Simulation summary

HSE06+D3(BJ) run on SbSe2 (space group R-3m), sheet, 2 layers (remark: doubtful: the result may have an error that comes from the set-up or the analysis) finished: vacuum work function = 5.50 eV
DFT (PBEsol) run on Y8Ag2Ga, (100) film, about 8 Å thick (on the ordered crystal's own axes) finished: vacuum work function = 3.30 eV
r²SCAN+SOC run on La4Au2Ag3 (space group P-3m1), (10-10) surface, 8.8 Å film finished: vacuum work function = 3.02 eV
DFT (PBEsol) run on Sr2Ca2Mg (space group I4/mmm), (110) surface, 8.8 Å film finished: vacuum work function = 2.75 eV
HSE06 hybrid DFT run on intermetallic Co2PdNi (space group P-6m2), (11-20)-oriented surface, 6.4 Å film finished: vacuum work function = 4.21 eV
WC run on intermetallic BaAu2GaAl (space group I-4m2), (1 0 0)-oriented surface, 8.9 Å film finished: vacuum work function = 3.45 eV
r2SCAN meta-GGA run on ZrPdSn (space group Pnma), (010) surface, 6.8 Å film finished: vacuum work function = 4.40 eV
r²SCAN+D3(BJ) run on monoclinic vanadium(IV) telluride (space group C2/m), sheet, 1 layer finished: vacuum work function = 4.99 eV [expt.: VTe2 (P-3m1): work function 4.7 eV (film, 1 layer, (001) face, 300 K, synchrotron photoemission)]
DFT (PBEsol) run on La2AgSi3 (lanthanum silver silicide) (space group P-6m2), (11-20)-oriented surface, 6.3 Å film finished: vacuum work function = 3.84 eV
BLYP run on intermetallic Y4AuCu2Zn (space group R-3m), (10-10)-oriented surface, 4.3 Å film finished: vacuum work function = 1.95 eV
r2SCAN meta-GGA run on intermetallic Mg5Zn4 (space group I4/mmm), (1 0 0)-oriented surface, 17.5 Å film finished: vacuum work function = 3.64 eV
optB86b-vdW run on NiAu, (001) film, about 14 Å thick finished: vacuum work function = 5.19 eV
HISS run on intermetallic Ca2Cu2Ga, (100) film, about 8 Å thick, with Cd for the outermost Ca finished: vacuum work function = 4.42 eV
r2SCAN meta-GGA run on VSn2, (0001) film, about 7 Å thick, with Ge for the outermost Sn (remark: doubtful) finished: vacuum work function = 4.63 eV
SG4 run on intermetallic Pd6AlSn2 (space group P-62m), (10-10)-oriented surface, 12.1 Å film finished: vacuum work function = 4.53 eV
HSE06 hybrid DFT run on Mg2Ir2Al (space group Immm), (100) surface, 7.8 Å film finished: vacuum work function = 4.21 eV